| Crystal | Symmetry | System | lab value | Theory | Formation energy [eV per atom] |
|---|---|---|---|---|---|
| Al | Im-3m | - | - | r²SCAN+rVV10 | 0.1 |
| Be$_2$B$_2$O$_5$ | Cmc2$_1$ | - | - | r2SCAN | -2.7 |
| SnVO2 | Pc | - | - | r²SCAN+U+rVV10 | -1.9 |
| yttrium monocarbide | Pnma | - | - | r²SCAN+rVV10 | -0.4 |
| lithium iron(III) pyrophosphate | C2 | - | - | r²SCAN+U | -2.4 |
| Ag2TiNbS4 | P3 | - | - | r²SCAN+rVV10 | -1.0 |
| Pt8ReO4(PO4)(SO4)6 | P2 | - | - | r2SCAN | -1.1 |
| titanium nickel silicide (Ti$_4$NiSi) | P4/mcc | - | - | r2SCAN | -0.5 |
| K$_4$Si$_2$(OH)F$_{11}$ | P2$_1$2$_1$2$_1$ | - | - | r2SCAN | -3.2 |
| MoSbP | C2/m | - | - | r²SCAN+rVV10 | 0.0 |
| alpha-titanium monoxide | - | - | formation enthalpy = -542.6 kJ/mol (298 K, Kubaschewski thermochemical tables) | r2SCAN | -2.8 |
| Fe$_{32}$AsSe$_8$S$_{23}$ | Cmm2 | - | - | r2SCAN | -0.5 |
| Sr5As2S2 | Pnma | - | - | r2SCAN | -1.7 |
| Fe6ZnAlC2 | R-3m | - | - | r2SCAN | 0.0 |
| zinc indium hafnium nitride (ZnInHfN$_3$) | P2$_1$ | - | - | r2SCAN | -0.8 |
| Ni$_3$CuAl$_4$ intermetallic | P4/mmm | - | - | r2SCAN | -0.6 |
| LaNiB | Pbam | - | - | r2SCAN | -0.3 |
| nickel scandium oxide (NiSc$_3$O$_6$) | P$\bar{1}$ | - | - | HSE06 | -3.0 |
| bismuth telluride (BiTe$_2$) | P1 | nonmagnetic calculation | - | r²SCAN+rVV10 | -0.1 |
| nickel titanium nitride (Ni$_2$Ti$_3$N$_3$) | I4/mmm | - | - | PBEsol | -1.4 |
| LaZnO2 | P-1 | - | - | r2SCAN | -2.6 |
| CaCuZnMnSe4 | P3m1 | - | - | r2SCAN | -1.0 |
| BiCuTiO4 | P4mm | - | - | r²SCAN+rVV10 | -1.9 |
| thallium lead nickel oxide (Tl$_3$PbNi$_4$O$_{14}$) | R$\bar{3}$m | - | - | r2SCAN | -0.8 |
| B$_4$AsP$_3$ | P$\bar{4}$3m | - | - | r²SCAN+rVV10 | -0.4 |
| CaBiFeO4 | Pbca | - | - | r²SCAN+U | -2.1 |
| SbBSeS$_3$ | Pbca | - | - | r²SCAN+rVV10 | -0.3 |
| lithium telluride (Li$_3$Te$_2$) | C2/m | - | - | r2SCAN | -1.0 |
| scandium carbide (Sc$_4$C$_3$) | R$\bar{3}$m | - | - | r2SCAN | -0.5 |
| La$_3$O$_4$F | P$\bar{1}$ | - | - | r2SCAN | -3.8 |
| Au2SbO3 | P21/c | - | - | r²SCAN+rVV10 | -0.8 |
| Li2RuWO6 | P1 | - | - | r²SCAN+U | -1.9 |